First-principles data

Crystal; Space group; System; Theory; Remark; Result; experiment
GaTe; R-3m; under uniaxial strain of +0.75% in the [11-20] direction; r2SCAN+D3(BJ); -; "cell length c 25.25 Å; ρ_calc 5.360 g/cm³; avg. NN distance r_NN 2.540 Å; minimum distance from Te to its nearest neighbors 2.665 Å; longest Te–neighbour distance in the first coordination sphere 2.672 Å; average transverse strain -0.186 %"; unstrained GaTe (monoclinic, C2/m): density = 5.44 g/cm³
BaPbTi2O6; P4mm; -; DFT-r2SCAN; doubtful; "cell length c 8.207 Å; avg. NN distance r_NN 2.056 Å"; -
wurtzite BeO; P63mc; -2% biaxial strain in the (10-10) plane; DFT-r2SCAN; -; "cell length c 4.288 Å; ρ_calc 3.114 g/cm³; avg. NN distance r_NN 1.627 Å; minimum distance from Be to its nearest neighbors 1.627 Å; longest Be–neighbour distance in the first coordination sphere 1.641 Å; strain perpendicular to the (10-10) plane 0.958 %"; "unstrained BeO (alpha, hexagonal, P63mc): density = 3 g/cm³; unstrained BeO (bromellite, wurtzite type, P63mc): a = 2.69, c = 4.34 Å"
TiO2; Pmmn; -; DFT-r2SCAN; doubtful: two programs disagree under PBEsol; "cell length c 6.119 Å; ⟨d⟩ from the Ti site to its 7 NNs 2.139 Å"; -
RhPd5; P4/mmm; -3% (100) biaxial strain; DFT-r2SCAN; -; "cell length c 11.29 Å; ρ_calc 12.18 g/cm³; avg. NN distance r_NN 2.672 Å; minimum distance from Pd to its nearest neighbors 2.672 Å; longest Pd–neighbour distance in the first coordination sphere 2.868 Å; strain perpendicular to the (100) plane 4.124 %"; -
tetragonal SrCuO2; -; under uniaxial strain of +0.75% in the [100] direction; DFT-r2SCAN; -; "cell length c 3.446 Å; ρ_calc 5.762 g/cm³; avg. NN distance r_NN 2.115 Å; minimum distance from Cu to its nearest neighbors 1.946 Å; longest Cu–neighbour distance in the first coordination sphere 1.967 Å; average transverse strain -0.214 %"; "unstrained SrCuO2 (Cmcm): density = 5.32 g/cm³ (single crystal, X-ray density); unstrained SrCuO2 (P4/mmm): a = 3.928, c = 3.433 Å"
RbNaCdF6; P312; -; DFT-r2SCAN; doubtful: two programs disagree under PBEsol; "cell length c 5.871 Å; minimum distance from F to its nearest neighbors 2.053 Å"; -
SnHgS2; P3m1; under uniaxial strain of +0.5% in the [11-20] direction; DFT-HSE06; doubtful: two programs disagree under PBEsol; cell length c 10.53 Å; -
PdAuAgIn; I-4m2; -3.6% (100) biaxial strain; DFT-r2SCAN; -; "cell length c 7.515 Å; ρ_calc 12.82 g/cm³; avg. NN distance r_NN 2.759 Å; minimum distance from Au to its nearest neighbors 2.771 Å; longest Au–neighbour distance in the first coordination sphere 3.018 Å; strain perpendicular to the (100) plane 5.432 %"; -
SrAg2PbS4; I-42m; under uniaxial strain of +0.75% in the [100] direction; DFT-r2SCAN; -; "cell length c 7.793 Å; ρ_calc 5.569 g/cm³; avg. NN distance r_NN 2.611 Å; minimum distance from S to its nearest neighbors 2.490 Å; longest S–neighbour distance in the first coordination sphere 2.493 Å; average transverse strain -0.243 %"; -
lithium niobite (LiNbO2); -; -1% (10-10) biaxial strain; DFT-r2SCAN; -; "cell length c 10.33 Å; ρ_calc 5.843 g/cm³; avg. NN distance r_NN 2.096 Å; minimum distance from Li to its nearest neighbors 2.086 Å; longest Li–neighbour distance in the first coordination sphere 2.110 Å; strain perpendicular to the (10-10) plane 0.376 %"; unstrained LiNbO2 (P63/mmc): a = 2.9, c = 10.46 Å (experimental value quoted from earlier work)
gamma-MoC; P-6m2; +1% (10-10) biaxial strain; DFT-r2SCAN; -; "cell length c 2.846 Å; ρ_calc 8.549 g/cm³; avg. NN distance r_NN 2.199 Å; minimum distance from Mo to its nearest neighbors 2.199 Å; longest Mo–neighbour distance in the first coordination sphere 2.208 Å; strain perpendicular to the (10-10) plane -0.599 %"; "unstrained MoC (simple hexagonal, P-6m2): a = 2.9, c = 2.81 Å; unstrained MoC (γ, hexagonal, P-6m2): density = 8.65 g/cm³"